Task: estimate the DFT-PBEsol result for BaN$_{2}$Si (I-42d).
Answer: cell volume per atom 14.2 A^3/atom
When BaN2Si (Cmce) is measured, the volume is 15.09 Å³/atom (150 K, diffraction).